thallium gallium diselenide (I4/mcm) (at the lattice parameters of TlInSe2) was studied in PET-OMAD-S (machine-learned potential) (remark: without LO-TO splitting), where its top zone-centre optical mode equals 243 cm⁻¹.
Within GFN1-xTB (tight binding), ω-titanium (under biaxial strain of -1% in the (0001) plane) (remark: without LO-TO splitting) is found to have a top zone-centre optical mode of 295 cm⁻¹.
L12 NbRh3 was studied in PET-OMAD-S (machine-learned potential) (remark: without LO-TO splitting), where its top zone-centre optical mode equals 214 cm⁻¹.
Within PBEsol, calcite CaCO3 (R-3c) (+0.8% biaxial strain in the (0001) plane) (remark: without LO-TO splitting) is found to have a top zone-centre optical mode of 1427 cm⁻¹. Measurements on CaCO3 (calcite, R-3c) find a highest zone-centre phonon of 1440 cm⁻¹ (powder, film, micro-Raman).
Within PBE, rocksalt yttrium monoselenide (remark: without LO-TO splitting) is found to have a top zone-centre optical mode of 200 cm⁻¹.
Within PBEsol, hexagonal vanadium diboride (uniaxial strain ∥ [11-20]: +0.75%) (remark: without LO-TO splitting) is found to have a top zone-centre optical mode of 940 cm⁻¹.
Within PET-OMAD-S (machine-learned potential), Zn2STe (P3m1) (remark: without LO-TO splitting) is found to have a top zone-centre optical mode of 295 cm⁻¹.
cubic rhenium trioxide (Pm-3m) was studied in PET-OMAD-S (machine-learned potential) (remark: without LO-TO splitting), where its top zone-centre optical mode equals 710 cm⁻¹.
Within PBEsol, KO3Cl phase II (R3m) (remark: without LO-TO splitting) is found to have a top zone-centre optical mode of 899 cm⁻¹. In experiments on KO3Cl (P21/m), the highest zone-centre phonon is 982 cm⁻¹ (Raman).
Within PBEsol, zircon-type ZrSiO4 (under an applied pressure of 5 GPa) (remark: without LO-TO splitting) is found to have a top zone-centre optical mode of 1027 cm⁻¹. In the lab, ZrSiO4 (zircon, tetragonal, I41/amd) at ambient pressure shows a highest zone-centre phonon of 1008 cm⁻¹ (Raman spectroscopy).
Within PBEsol, cubic titanium carbide (remark: without LO-TO splitting) is found to have a top zone-centre optical mode of 540 cm⁻¹.
Within PET-OMAD-S (machine-learned potential), PbZnS2 (P-4m2) (remark: without LO-TO splitting) is found to have a top zone-centre optical mode of 282 cm⁻¹.